First-principles data

[r²SCAN+U] rhombohedral CaFe2TeF4 [R-3m]: maximum magnetic moment on an individual atom = 3.40 μ_B, magnetisation μ0M = 0.00 T, ferromagnetic stabilization energy relative to the lowest competing magnetic order = -69 meV per magnetic atom
[DFT (r2SCAN)] orthorhombic Co4Cr16O39 [Pmm2] (remark: the magnetic order is undecided): maximum magnetic moment on an individual atom = 1.89 μ_B, magnetisation μ0M = 0.54 T, unsigned degree of spin polarisation at EF = 100 %, ferromagnetic stabilization energy relative to the lowest competing magnetic order = -22 meV per magnetic atom
[DFT (PBE)] rhombohedral LiMn2CrO6 [R3]: maximum magnetic moment on an individual atom = 2.41 μ_B, magnetisation μ0M = 0.00 T, ferromagnetic stabilization energy relative to the lowest competing magnetic order = -41 meV per magnetic atom
[DFT (r2SCAN)] Mn3Fe5As4 [Pm]: maximum magnetic moment on an individual atom = 3.89 μ_B, magnetisation μ0M = 0.08 T, unsigned degree of spin polarisation at EF = 3 %, ferromagnetic stabilization energy relative to the lowest competing magnetic order = -28 meV per magnetic atom
[DFT (PBE)] monoclinic FeTaO4 (iron(III) tantalate) [P2/c]: maximum magnetic moment on an individual atom = 3.73 μ_B, magnetisation μ0M = 0.00 T, ferromagnetic stabilization energy relative to the lowest competing magnetic order = -57.2 meV per magnetic atom; vs measured: FeTaO4 (P42/mnm): ordered moment = 2.96 μB (for Fe, 77 K)
[DFT (r2SCAN)] hexagonal La3MnFeS7 [P63]: maximum magnetic moment on an individual atom = 4.23 μ_B, magnetisation μ0M = 0.00 T, ferromagnetic stabilization energy relative to the lowest competing magnetic order = -75 meV per magnetic atom
[DFT (PBE)] tetragonal CsLiVTe2 [I-4m2]: maximum magnetic moment on an individual atom = 2.53 μ_B, magnetisation μ0M = 0.21 T, unsigned degree of spin polarisation at EF = 100 %, ferromagnetic stabilization energy relative to the lowest competing magnetic order = 1 meV per magnetic atom
[r²SCAN+U] FeO [P-1]: maximum magnetic moment on an individual atom = 3.57 μ_B, magnetisation μ0M = 0.05 T, unsigned degree of spin polarisation at EF = 80 %, ferromagnetic stabilization energy relative to the lowest competing magnetic order = -37 meV per magnetic atom; vs measured: FeO (Fm-3m): ordered moment = 4.03 μB (for Fe, for the composition Fe₀.₉₉O, at 8 K, by neutron diffraction, on a powder)
[r²SCAN+U] tetragonal Co2O(PO4) [I41/amd] (remark: the magnetic order is undecided): maximum magnetic moment on an individual atom = 2.75 μ_B, magnetisation μ0M = 0.27 T, unsigned degree of spin polarisation at EF = 100 %, ferromagnetic stabilization energy relative to the lowest competing magnetic order = -7 meV per magnetic atom
[DFT (r2SCAN)] cubic Rb2KGdCl6 [Fm-3m]: maximum magnetic moment on an individual atom = 6.94 μ_B, magnetisation μ0M = 0.23 T, ferromagnetic stabilization energy relative to the lowest competing magnetic order = 0.0 meV per magnetic atom
[r²SCAN+U] hexagonal FeInO3 [P63/mmc]: maximum magnetic moment on an individual atom = 3.84 μ_B, magnetisation μ0M = 0.00 T, ferromagnetic stabilization energy relative to the lowest competing magnetic order = -189 meV per magnetic atom
[DFT (PBE)] monoclinic NiZrTa2O8 [P2]: maximum magnetic moment on an individual atom = 1.57 μ_B, magnetisation μ0M = 0.00 T, ferromagnetic stabilization energy relative to the lowest competing magnetic order = -6 meV per magnetic atom